Calculated properties

Mg2CuAlS4 [I-42m] was studied in r2SCAN meta-GGA, where its atomic volume equals 20.4 Å3/atom.

Within r2SCAN+D3(BJ), S [P21/c] (+2% biaxial strain in the (010) plane) is found to have an atomic volume of 24.8 Å3/atom. When unstrained S (P21/c) is measured, the volume is 26.50 Å³/atom (diffraction).

Within PET-OMat-S (machine-learned potential), tetragonal CoNiIn12 [I4/mmm, #139] is found to have an atomic volume of 24.1 Å3/atom.

rhombohedral Pb4SnS4Te [R3m, #160] was studied in DFT (PBEsol), where its atomic volume equals 26.7 Å3/atom.

monoclinic Cd4Hg2SeTe5 [Cm, #8] (external pressure of 1 GPa) was studied in HSE06 hybrid DFT, where its atomic volume equals 33.5 Å3/atom.

Within rev-vdW-DF2, trigonal Ge2SnS3Se3 [P3m1, #156] is found to have an atomic volume of 22.5 Å3/atom.

Within SevenNet-0 (machine-learned potential), tetragonal Ca2B2SiO7 [P-421m, #113] is found to have an atomic volume of 10.4 Å3/atom. Experimentally, it has a volume of 10.19 Å³/atom (diffraction).

cubic MgZnPt6 [Fm-3m, #225] was studied in r2SCAN meta-GGA, where its atomic volume equals 15.0 Å3/atom.